S12A7 [I4̄] by DFT-r2SCAN -> magnetization M 0.0 μ_B/atom
Bi₃CuLa₅ [P6₃/mcm] by DFT-PBEsol -> formation energy -0.8 eV atom⁻¹
(1 1 1)-oriented palladium surface [Fm3̄m] by DFT-r2SCAN -> E_vac − EF 5.2 eV; vs experimental value: work function = 5.67 eV ((111) face, from a review of measurements)
(2 0 1)-oriented AlPt₂NdSi surface [P4/nmm] by DFT-r2SCAN -> E_vac − EF 3.6 eV
Hf2TaMn3 [P63/mmc], (11-20) surface by r2SCAN+rVV10 -> E_vac − EF 4.1 eV
Al₄BaSe₇ [Pmn2₁] by DFT-r2SCAN -> formation energy -1.3 eV atom⁻¹
Ho₂TeSe₂ [Immm], neutral selenium monovacancy, Se-rich by r2SCAN+rVV10 -> defect formation energy 4.9 eV
MoO2Br2 [Cc] by r2SCAN+D4 -> magnetization M 0.0 μ_B/atom
thallium indium diselenide [I4/mcm] by HSE06+D3 -> mean atomic volume 27 Å³/atom; vs experimental value: volume = 27.90 Å³/atom (diffraction)
CaNiGe3 [I4mm] by DFT-r2SCAN -> mean energy for a set of vacant lattice sites 1.18 eV
Mo₈RuMn₇Sr₁₆O₄₈ [P1̄] by r2SCAN+U -> maximum local magnetic moment 4.16 μ_B, saturation magnetic polarisation Js 0.06 T, lowest energy among non-FM spin configurations, referenced to FM -12 meV per magnetic atom
Bi24OsAs7S48 [P1] by r2SCAN+rVV10 -> shear elastic modulus 13 GPa, Young modulus 33 GPa